DFT results

FeNi₉Zn₂ (space group P4/mmm), at 5 GPa | r2SCAN | ΔV/V: -2.400 %
NiCo₂Ga₃ (space group P4/mmm) | SevenNet-0 (machine-learned potential) (remark: doubtful: it relaxed to a cell whose proportions differ from the given one's by over 8%) | ΔE_f: -0.33 eV atom⁻¹
InGa₂BP₄ (space group P4̄m2) | r2SCAN | theoretical density: 4.224 g/cm³ | mean nearest-neighbour distance: 2.274 Å | unit cell dimension a: 3.728 Å | lattice parameter c: 11.00 Å | ⟨d_NN⟩ (P site, 4-fold coordination): 2.323 Å
Ca₂Co₂Cu (space group Immm), spins parallel | HSE06 | computed band-gap energy: 0.00 eV
BaCaMnO4 (space group I4mm), on the lattice of BaSrMnO4 | HSE06 | magnetic moment per atom: 0.00 μB/atom
Fe₆GaTl (space group P4/mmm) | LDA (VWN) | density of electronic states g(E) within roughly 0.2 eV on either side of the Fermi level: 0.489 states/eV per atom | spin polarization near E_F: -53.74 % | highest spin magnetic moment among all atomic sites: 2.448 μ_B
rutile stannic oxide (space group P4₂/mnm) | PBEsol | average volume per atom: 12.1 A^3/atom [expt.: volume = 11.97 Å³/atom (diffraction)]
YIrH₆ (space group R3̄m) | PBEsol | average volume per atom: 8.0 A^3/atom
NpSbTe (space group P4/nmm) | HSE03 | computed band-gap energy: 0.00 eV
Ba₂SrCaTe₄ (space group P2/m) | PET-OMat-S (machine-learned potential) | average volume per atom: 39.8 A^3/atom
AgH₂OCl (space group Pmma) | r2SCAN | isotropic shear modulus μ (Hill approximation): 5.18 GPa | Hill-averaged Young's modulus: 14.77 GPa | Poisson's ratio (Hill): 0.424 | v_L (polycrystal): 3.196 km s⁻¹ | v_t (polycrystal): 1.157 km s⁻¹
BeCaO₂ (space group I4̄2d) | PET-OMat-S (machine-learned potential) | isotropic shear modulus μ (Hill approximation): 39.39 GPa | Hill-averaged Young's modulus: 106.3 GPa | elastic stiffness constant C11: 279.0 GPa | elastic stiffness constant C12: 86.92 GPa | elastic stiffness constant C13: 95.34 GPa | elastic stiffness constant C33: 99.66 GPa
KCdCO3F (space group P-6m2), at 3 GPa | PET-MAD-S 1.6 (machine-learned potential) | average volume per atom: 13.4 A^3/atom [expt.: KCdCO3F (P-6m2) at ambient pressure: volume = 14.44 Å³/atom (293 K, diffraction)]
SbAl₄PAs₄ (space group Imm2) | HSE06 | computed band-gap energy: 0.00 eV
LiLuS₂ (space group R3̄m) | PBEsol | computed band-gap energy: 1.74 eV
FeZn₆ (space group Fm3̄m) | PBEsol | average volume per atom: 14.0 A^3/atom